First-principles data

compound	space group	case	lab value	functional	remark	result
CrTe	Fm-3m	-	-	r2SCAN+rVV10	-	density 6.43 g/cm³; cohesive energy 3.48 eV/atom; states at Fermi level 0.364 per eV per atom
ScIr2	Cmmm	-	ScIr2 (Fd-3m): volume = 16.53 Å³/atom (diffraction)	DFT-r2SCAN	-	volume 15.6 Å³/atom
Rb2SCl4(112) surface	I4/mmm	-	-	r2SCAN+rVV10	-	surface energy 0.19 J/m2
Tl2Cd3Te4	Ibam	-	-	r2SCAN+rVV10	-	formation energy -0.40 eV/atom
Eu2Y2Se5	C2/c	-	-	DFT-r2SCAN	-	formation energy -2.25 eV/atom
Sr2HgSn	Fm-3m	-	-	r2SCAN+rVV10	-	volume 32.0 Å³/atom
Cu2O(SO4) (copper(II) oxysulfate)	Fddd	-	Cu2O(SO4) (monoclinic dolerophanite, C2/m): ordered moment = 0.86 μB (for Cu, 1.5 K, neutron powder diffraction); CuS0.5O2.5 (alloy, C2/m): saturation moment per atom = 0.0575 μB (along b, 1.5 K, neutron diffraction)	r2SCAN+U	-	largest atomic moment 0.70 μB; magnetisation 0.00 T; lead of parallel spins over the best other order -10.5 meV per magnetic atom
LaCu3O6	P4/mmm	-	-	DFT-r2SCAN	-	largest atomic moment 0.48 μB; magnetisation 0.00 T; size of the spin polarisation at Fermi level 0.00 %; lead of parallel spins over the best other order -5 meV per magnetic atom
TcBO4	I41/amd	-	-	DFT-r2SCAN	-	volume 8.7 Å³/atom
Na2Ga2Te3	C2/m	-	-	DFT-r2SCAN	-	volume 30.0 Å³/atom
V7CrGa4N4	P63mc	double counting: following, bands: pbesol, kelvin: 600	-	PBEsol+DMFT at 600 K, paramagnetic	-	paramagnet's gap by DMFT 0.0 eV; mass enhancement by DMFT 1.41; electronic heat capacity coefficient γ by DMFT, per formula unit 42.5 mJ/(mol K²); paramagnet's largest lasting local moment along one axis by DMFT 0.85 μB; largest instantaneous local moment along one axis by DMFT 2.18 μB
Ni3In2Bi5	I4/mmm	-	-	r2SCAN+rVV10	-	volume 22.8 Å³/atom
AuAl	I41/amd	-	-	DFT-r2SCAN	-	shear modulus 39 GPa; Young's modulus 105 GPa
TiCu2	I4/mmm	-	-	DFT-r2SCAN	-	formation energy -0.12 eV/atom
B5C36N5	Cm	-	-	DFT-r2SCAN	-	density 2.18 g/cm³; energy above competing phases 33 meV/atom; cohesive energy 7.42 eV/atom; states at Fermi level 0.03 per eV per atom
Hf2ZrNi9(0001) surface	R-3m	spin-unpolarized	-	DFT-r2SCAN	-	surface energy 2.26 J/m2
KTlBr4	Pnna	-	-	DFT-HSE06	-	calculated least direct gap 3.13 eV; density 3.98 g/cm³; energy above competing phases -46 meV/atom
Cu4MgO5	C2/c	-	-	r2SCANh	-	volume 9.8 Å³/atom
Y3RuSb4	Pmc21	-	-	r2SCAN+rVV10	-	volume 26.6 Å³/atom
Sr2AlGeRu2O10	P2/c	-	-	a study of an altermagnet's splitting in HSE06 (with r2SCAN's k-mesh correction)	from a coarse k-mesh	mean altermagnetic splitting in HSE06 0.018 eV
VMn3Co8Si4(100) surface	Pm-3m	-	-	DFT-r2SCAN	-	surface energy 2.72 J/m2
MnFe3B4	Pm	-	-	DFT-r2SCAN	-	calculated band gap 0.00 eV
ZnScN	P3	-	-	DFT-r2SCAN	-	net magnetic moment 0.00 μB/atom
FeCoGe2	P21	-	-	DFT-r2SCAN	-	density 8.67 g/cm³; energy above competing phases 151 meV/atom; cohesive energy 4.25 eV/atom; states at Fermi level 0.43 per eV per atom
Sc3HfH8(130) surface	Cmmm	-	-	DFT-r2SCAN	-	surface energy 1.39 J/m2
Cu2PSe4F	P-42m	-	-	r2SCAN+rVV10	-	net magnetic moment 0.00 μB/atom
Y3Fe4Ge2Si4	Cmmm	-	-	DFT-r2SCAN	-	density 5.71 g/cm³; cohesive energy 4.98 eV/atom; states at Fermi level 0.344 per eV per atom
Mo2SiO6	P21/c	-	-	DFT-r2SCAN	-	net magnetic moment 0.00 μB/atom
LiAl3Si2N6	Pmc21	-	-	G₀W₀@r2SCAN	-	calculated least direct gap by G0W0 with spin-orbit coupling 6.28 eV; calculated excess of the least direct gap over the band gap by G0W0 with spin-orbit coupling 0.48 eV
NbSe3 (niobium triselenide)	P21/m	spin-unpolarized	-	r2SCAN+rVV10	-	volume 21.4 Å³/atom
RuP3	C2/c	-	-	r2SCAN+rVV10	-	calculated least direct gap 1.30 eV
BaSr2MnPHF4	R3m	-	-	DFT-r2SCAN	-	largest atomic moment 3.36 μB; magnetisation 0.00 T; lead of parallel spins over the best other order -155 meV per magnetic atom